Computed values

bismuth oxysulphide (Bi2O2S) in Pnma | hybrid DFT (HSE06) | calculated band gap 1.54 eV
BeZn2MgTe4 in I-4 | hybrid DFT (HSE06) | calculated band gap 2.84 eV
boron monoselenide (BSe) in R-3m | r²SCAN+rVV10 | calculated band gap 2.04 eV
InBa2SbSe5 in Cmc21 | hybrid DFT (HSE06) | calculated band gap 1.50 eV; vs experiment: band gap 1.92 eV (powder)